Calculated properties

formula & space group & system & experimental value & functional & remark & result \\
\hline
InAl$_5$N$_6$ & R3, rhombohedral & - & - & PBEsol & - & bulk modulus K 189 GPa \\
hexagonal diamond Si & P63/mmc & - & Si (Fd-3m): volume 20.02 Å³/atom (diffraction) & PET-MAD-S 1.6 (machine-learned potential) & - & volume per atom 20.2 Å^3/atom \\
Ba2SrZr3O9 & P3m1 & - & - & rigid-ion Morse (force field) & doubtful & volume per atom 14.6 Å^3/atom \\
CdZn3Se4 & R3m & +2.4% biaxial strain in the (11-20) plane & CdZn3Se4 (alloy, F-43m): band gap 2.46 eV (film, 15 K, photoluminescence) & GW (G0W0@r2SCAN) & - & theoretical lowest direct bandgap 1.718 eV \\